Computed values

Calculations on Mg5Cd3S8 in P222 (+1% uniaxial strain along [100]) with PET-OMAD-S (machine-learned potential) yield a cell volume per atom of 23.4 A^3/atom. Calculations on FeCoPdNi in Pmmm (+1.5% isotropic strain within the (100) plane) with DFT (PBEsol) yield a cell volume per atom of 11.9 A^3/atom. Calculations on ScGaAl6N8 in C2/m with DFT (PBEsol) yield a cell volume per atom of 8.9 A^3/atom. Calculations on ordered InGa0.5Al0.5O3 in R3 with DFT (PBE) yield a cell volume per atom of 11.3 A^3/atom. With PET-OMAD-S (machine-learned potential), we obtain for ordered CuAsS1.5Te0.5Se in Cm a cell volume per atom of 23.2 A^3/atom. When MgO (Fm-3m) is measured, the volume is 9.35 Å³/atom (300 K, diffraction). With r2SCAN meta-GGA, we obtain for rock-salt MgO a cell volume per atom of 9.2 A^3/atom. With rev-vdW-DF2, we obtain for ordered MoS0.5Te1.5 in P3m1 (+2% isotropic strain within the (0001) plane) a cell volume per atom of 23.9 A^3/atom. With DFT (PBEsol), we obtain for AuAg9InSn in P4mm (uniaxial [001] strain of +2%) a cell volume per atom of 17.6 A^3/atom. Calculations on AlScInN3 in Imm2 with PET-MAD-S 1.6+D3(BJ) (machine-learned potential) yield a cell volume per atom of 10.6 A^3/atom. Experimentally, unstrained Zr (P63/mmc) has a volume of 23.28 Å³/atom (diffraction). With DFT (PBE), we obtain for alpha-Zr in P63/mmc (-1.5% isotropic strain within the (10-10) plane) a cell volume per atom of 22.9 A^3/atom. With rigid-ion Morse (force field), we obtain for ordered Zr0.5Ti0.5O2 in Pmn21 (+0.8% isotropic strain within the (010) plane) a cell volume per atom of 19.4 A^3/atom. As measured, Ba3Nb2O8 (R-3m) has a volume of 17.29 Å³/atom (diffraction). With DFT (PBE), we obtain for palmierite-type Ba3Nb2O8 in R-3m a cell volume per atom of 17.9 A^3/atom. Calculations on ordered Ge0.25Si0.75O2 in C2 (-2% isotropic strain within the (001) plane) with rigid-ion Morse (force field) yield a cell volume per atom of 13.8 A^3/atom. With rev-vdW-DF2, we obtain for Cu3GeO4 in Cm (at 3 GPa) a cell volume per atom of 10.6 A^3/atom. In the lab, Li2Te (Fm-3m) at ambient pressure shows a volume of 22.93 Å³/atom (diffraction). With DFT (PBEsol), we obtain for antifluorite Li2Te (at p = 4 GPa) a cell volume per atom of 19.9 A^3/atom. Calculations on Mo4Cr2CN5 in P3m1 (-3.6% isotropic strain within the (0001) plane) with SevenNet-0 (machine-learned potential) yield a cell volume per atom of 9.3 A^3/atom. In the lab, Rh (Fm-3m) shows a volume of 13.75 Å³/atom (diffraction). With DFT (PBE), we obtain for face-centered cubic Rh a cell volume per atom of 14.2 A^3/atom. Calculations on Al3P2As in I-4m2 with r2SCAN meta-GGA yield a cell volume per atom of 21.2 A^3/atom. Calculations on Cd2ZnSe3 in P3m1 with DFT (PBEsol) yield a cell volume per atom of 26.2 A^3/atom. Experimentally, SrSe (Fm-3m) has a volume of 30.23 Å³/atom (diffraction). With WC, we obtain for B1 SrSe a cell volume per atom of 29.9 A^3/atom. With PBE+U, we obtain for KMn11O17 in R3m a cell volume per atom of 13.5 A^3/atom. With DFT (PBEsol), we obtain for Na2HCl in R-3m (-1% isotropic strain within the (10-10) plane) a cell volume per atom of 17.9 A^3/atom. Calculations on AgHg2GaO4 in P2/m with DFT (PBEsol) yield a cell volume per atom of 14.2 A^3/atom. Calculations on WCu in Pm-3m with PET-OMat-S (machine-learned potential) yield a cell volume per atom of 13.9 A^3/atom.